compound; symmetry; case; method; remark; result; lab value
Ga2AlNAs2; I-4m2; (100) facet, 7.6 Å slab; DFT-PBE; -; "mean distance to the nearest neighbour 2.204 Å; distance between the film's outermost nuclei 6.378 Å; shortest distance between two atoms 1.935 Å"; -
TaMoN2; P63/mmc; substitutional carbon impurity at the nitrogen site (CN), site fraction 1/16; DFT-PBE; doubtful: the cells may differ in a second way, such as a distortion that only some of them made, so their differences needn't come from the stated change; "lattice constant a 2.915 Å; lattice constant c 11.48 Å; mean distance from the doped site to its 6 nearest neighbours 2.179 Å; change in volume per atom 0.474 %"; -
CaSO4; P6222; neutral S interstitial, 36-atom cell; DFT-PBE; -; calculated gap between filled and empty levels 1.260 eV; -
Y2Pt2BiSb; R3m; (11-20) surface, 9.4 Å film; DFT-PBE; -; "mean distance to the nearest neighbour 2.791 Å; distance between the film's outermost nuclei 7.609 Å; shortest distance between two atoms 2.700 Å"; -
ZrGeO4; I-4m2; (100) facet, 7.7 Å slab; DFT-PBEsol; -; ionization potential 6.60 eV; -
Ta2NbGe3Si3; C2; (001) facet, 13.3 Å slab; DFT-PBEsol; -; "mean distance to the nearest neighbour 2.561 Å; distance between the film's outermost nuclei 12.02 Å; shortest distance between two atoms 2.500 Å"; -
stishovite (SiO2); P42/mnm; (001) facet, 6.7 Å slab; DFT-PBE; doubtful: it includes the strain energy of another functional's geometry; surface energy 2.63 J/m²; SiO2 (phase not stated): mean surface energy 0.307 J/m² (silica)
InGaS2; R3m; sheet, 3 layers; PBE+D3(BJ); doubtful; electron affinity 5.22 eV; -
YSc2N3; P-3m1; (10-10) facet, 11.3 Å slab; DFT-PBEsol; -; surface energy 3.12 J/m²; -
Ti2MoAl; Fm-3m; (110) facet, 11.1 Å slab; DFT (LDA); -; density of states within about 0.2 eV of the Fermi level 0.938 states/eV per atom; -
alpha-Si3N4; P31c; substitutional bismuth impurity at the silicon site (BiSi) (site 2 of 2), site fraction 1/12; DFT-PBEsol; -; "calculated widest gap near the Fermi level 1.968 eV; calculated gap between filled and empty levels 0.000 eV"; undoped Si3N4 (P31c): optical gap 5.6 eV (powder, diffuse reflectance edge)
CuSe; P4/nmm; sheet, 2 layers; rev-vdW-DF2; -; work function 5.74 eV; -
WMoTe2Se2; Pm; -; PBE+D3(BJ); doubtful; mean electron mass 0.46 electron masses; -
ordered SnS1.5Te0.25Se0.25; Pm; -; DFT (LDA); doubtful: it includes the strain energy of another functional's geometry; energy of formation -0.39 eV per atom; -
ordered In0.5Al0.5B2N3; Cm; -; DFT-PBEsol; -; volume 7.9 Å³ per atom; -
hexagonal MoP; -; (11-20) facet, 8.1 Å slab; RPBE; doubtful: it includes the strain energy of another functional's geometry; surface energy 2.21 J/m²; -